Simulation summary

Compound; Symmetry; Case; expt.; Method; Remark; Result
B19 WIr; -; +2.4% uniaxial strain along [001]; -; r2SCAN+D3(BJ); doubtful; avg. Fermi velocity v_F 5.413 10⁵ m/s
orthorhombic Zr-Sc-Ni compound Zr2ScNi3; Immm; -; -; MACE-MPA-0 (machine-learned potential); -; "arithmetic mean of the Voigt and Reuss shear moduli 30.74 GPa; Hill Young's modulus E_H 84.19 GPa; ν (Hill average) 0.369; isotropic aggregate V_P 4.686 km/s; transverse acoustic velocity v_T in polycrystalline form 2.132 km/s; θ_D^el 281.0 K"
triclinic C6F8O4; P-1; at 6 GPa; -; PBEsol+D3(BJ); -; computed minimum direct band gap 2.990 eV
NiTlTe; C2/m; -; -; r2SCAN; -; E_f -0.13 eV atom⁻¹
orthorhombic NaAs3O4I2; Amm2; -; -; M06; -; computed band gap 1.74 eV
trigonal Ca2CN2H2; P-3m1; -; -; PET-OMat-S (machine-learned potential); -; E_f -0.79 eV atom⁻¹
Sn4Se3Te; -; isolated sheet, +0.75% biaxial strain in its plane; -; GW (G0W0 from r2SCAN); -; computed minimum direct band gap 2.175 eV
indium vanadate-III; -; +1% biaxial strain in the (001) plane; -; PBEsol; -; computed minimum direct band gap 3.127 eV
tetragonal Bi2Sc2O (bismuth scandium oxide); P4/mmm; at 8 GPa; -; PBEsol; -; atomic volume 19.7 Å³/atom
trigonal Rb2Pb2PAs; P3m1; -; -; r2SCAN; -; B_0 24 GPa
hexagonal CaFe6Ni3As5 (calcium iron nickel arsenide); P63/mmc; -; -; PBE; -; maximum atom-resolved spin moment 2.020 μ_B
monoclinic silicon; C2/m; -; Si (Fd-3m): highest zone-centre phonon = 520 cm⁻¹ (Raman scattering); GFN1-xTB (tight binding); without LO-TO splitting; highest-frequency Γ mode without LO–TO splitting 464 cm-1
cubic Be3PbS4 (beryllium lead sulfide); P-43m; -; -; PBEsol; -; atomic volume 18.5 Å³/atom
monoclinic Ir-Cu compound IrCu11; C2/m; -; -; PBEsol; -; atomic volume 11.6 Å³/atom
tetragonal TiFeN (titanium iron nitride); P4/nmm; spins 90° spiral; -; rVV10; -; computed band gap 0.00 eV
hexagonal Y-Pd-Ga compound YPdGa; P-62m; -0.8% biaxial strain in the (0001) plane; -; r2SCAN-L; doubtful; "density of states within about 0.2 eV of the Fermi energy 0.675 states/eV per atom; E_strained − E_unstrained 0.667 meV per atom"
Heusler NbCo2Al; -; -; ordered moment = 0.67 μB (for Co); vdW-DF2; -; "density of states within about 0.2 eV of the Fermi energy 0.294 states/eV per atom; avg. Fermi velocity v_F 3.538 10⁵ m/s; electron spin polarization in an energy window around E_F 89.02 %; maximum atom-resolved spin moment 1.019 μ_B"
orthorhombic BaLa2O4 (barium lanthanum oxide); Cmcm; +1.5% uniaxial strain along [100]; -; vdW-DF-C09; -; hole eff. mass (directional harmonic avg.) 1.742 m_e
tetragonal In-Mn-Rh compound InMn2Rh3; P4/mmm; -; -; PBEsol; -; "reflectivity R(λ = 589 nm) 54.63 %; extinction coefficient k at 589 nm 3.251; refractive index at 193 nm 1.391; extinction coefficient k at 193 nm 1.829"
tetragonal CaLaRu4Ge4 (calcium lanthanum ruthenium germanide); P4/mmm; on the lattice of CaLaCo4Ge4; -; TASK; -; density of states within about 0.2 eV of the Fermi energy 0.583 states/eV per atom
hexagonal U-Rh-In compound URhIn; P-62m; +0.5% biaxial strain in the (0001) plane; -; PBEsol; -; (0001) out-of-plane strain -0.697 %
orthorhombic SrCuCd2F8 (strontium copper cadmium fluoride); Cmmm; -; -; PBEsol; -; atomic volume 15.3 Å³/atom
Mn3CoNi4; P4/mmm; -1.5% biaxial strain in the (001) plane; -; PBEsol; -; "lattice parameter a 2.388 angstrom; lattice constant c 14.49 angstrom; crystal density 9.212 g/cm³; mean nearest-neighbour distance 2.388 angstrom; minimum first-shell distance around Co 2.388 angstrom; maximum distance from Co to its first-shell neighbors 2.472 angstrom"
orthorhombic Zr-Cu-In-Ga compound Zr10Cu4InGa; Cmmm; at 15 GPa; -; PBEsol; -; density of states within about 0.4 eV of the Fermi energy 0.734 states/eV per atom
CuAu-ordered copper gallium sulfide; P-4m2; -; CuGaS2 (I-42d): electron mass = 0.13 m_e (phase-shift-difference); PBEsol; -; average electron effective mass 0.10 m_e
Sc3RuCo2Ga3; P-62m; -; -; PBEsol; -; E_f -0.54 eV atom⁻¹
orthorhombic Mn-Co-Ni compound MnCoNi2; Pmmm; +1.5% biaxial strain in the (001) plane, other dimensions held; -; MACE-MPA-0 (machine-learned potential); -; "E_strained − E_unstrained 6.857 meV per atom; mean in-plane normal stress in the tension-positive convention 6.219 GPa"
tetragonal Ag-Hg-Ga compound Ag6HgGa; P4/mmm; -; -; r2SCAN+SOC; -; E_f 0.01 eV atom⁻¹
monoclinic C8H10O4; P21; -; volume = 8.64 Å³/atom (291 K, diffraction); HSE06+D3; -; atomic volume 8.4 Å³/atom
rhombohedral Rb-K-Ag-Bi compound Rb2KAg3Bi2; R-3m; -; -; SOGGA; -; computed minimum direct band gap 1.183 eV
4H-germanium; -; +1.5% shear strain between [0001] and [11-20]; -; optB88-vdW; -; "E_strained − E_unstrained 0.586 meV per atom; τ_shear 0.525 GPa"
cubic Ta-Mn-Au compound TaMn4Au; F-43m; -; -; HSE06; doubtful; atomic volume 16.5 Å³/atom